Calculated properties

crystal & symmetry & case & method & remark & highest Γ-point phonon frequency [cm^-1] & experiment \\
\hline
tetragonal CsAg2In2As3 & P-4m2 & +1.5% biaxial strain in (001), no Poisson relaxation & SevenNet-0 (machine-learned potential) & without LO-TO splitting & 164 & - \\
cubic MoAg & Pm-3m & - & GGA-PBE & without LO-TO splitting & 169 & - \\
trigonal SnSi3C4 & P3m1 & (0001)-plane biaxial strain: +0.75% & GGA-PBE & without LO-TO splitting & 870 & - \\
HgInGaTe4 & I-4 & +1.5% biaxial strain in the (001) plane & PET-OMAD-S (machine-learned potential) & without LO-TO splitting & 201 & - \\
monoclinic Ag2YPS4 & C2/m & - & PET-OMAD-S (machine-learned potential) & without LO-TO splitting & 297 & - \\
antifluorite Mg2Pb & - & - & PET-OMat-S (machine-learned potential) & without LO-TO splitting & 194 & - \\
zinc-blende InAs & F-43m & - & r²SCAN & without LO-TO splitting & 210 & highest zone-centre phonon 218.7 cm⁻¹ (zinc blende, 300 K, micro-Raman backscattering) \\
rhombohedral HgZnSeTe & R3m & ε_[0001] = -3%, uniaxial & Stillinger-Weber (force field) & without LO-TO splitting & 293 & - \\
orthorhombic NbWCP & Pmma & - & PET-MAD-S 1.6 (machine-learned potential) & without LO-TO splitting & 779 & - \\
tetragonal MoFeB2 & I41md & - & SevenNet-0 (machine-learned potential) & without LO-TO splitting & 599 & - \\
marcasite-type RuAs2 & Pnnm & - & WC & without LO-TO splitting & 301 & - \\
tetragonal In3GaAl2Sb6 & P-4m2 & (001)-plane biaxial strain: +2% & GGA-PBEsol & without LO-TO splitting & 303 & - \\
rhombohedral GaBP2 & R3m & (0001)-plane biaxial strain: -4.5% & r²SCAN & without LO-TO splitting & 736 & - \\
Zr2GeSiS2 & P-4m2 & -0.8% biaxial strain in the (001) plane & GGA-PBEsol & without LO-TO splitting & 336 & - \\
NaCl-type MgSe & - & - & GGA-PBE & without LO-TO splitting & 174 & - \\
AlBN2 & R3m & - & MACE-MPA-0 (machine-learned potential) & without LO-TO splitting & 963 & - \\
tetragonal SnSiGe2 & P-4m2 & ε_[100] = -2%, uniaxial & GFN1-xTB (tight binding) & without LO-TO splitting & 344 & - \\
hexagonal Ge3Si & P-6m2 & uniaxial ε_[0001] = +3%, ε⊥ = 0 & PET-OMAD-S (machine-learned potential) & without LO-TO splitting & 378 & - \\
rhombohedral Sn3Ge3N8 & R3 & - & PET-MAD-S 1.6 (machine-learned potential) & without LO-TO splitting & 815 & - \\
monoclinic Lu4ZrO4Se4 & C2/m & - & MACE-MPA-0 (machine-learned potential) & without LO-TO splitting & 592 & - \\
orthorhombic HfTi2Si3 & Cmmm & - & PET-OMat-S (machine-learned potential) & without LO-TO splitting & 362 & - \\
cubic CaF2 & - & (001)-plane biaxial strain: -1.2% & GGA-PBEsol & without LO-TO splitting & 334 & unstrained CaF2 (fluorite, Fm-3m): highest zone-centre phonon 323 cm⁻¹ (single crystal, 300 K, Raman spectroscopy) \\
tetragonal NaMgAs & P4/nmm & - & GGA-PBE & without LO-TO splitting & 304 & - \\
trigonal GeSi3 & P3m1 & (0001)-plane biaxial strain: +2.4% & GGA-PBE & without LO-TO splitting & 463 & Si0.75Ge0.25 (diamond-type random alloy, Fd-3m): highest zone-centre phonon 502 cm⁻¹ (film, 300 K, Raman scattering) \\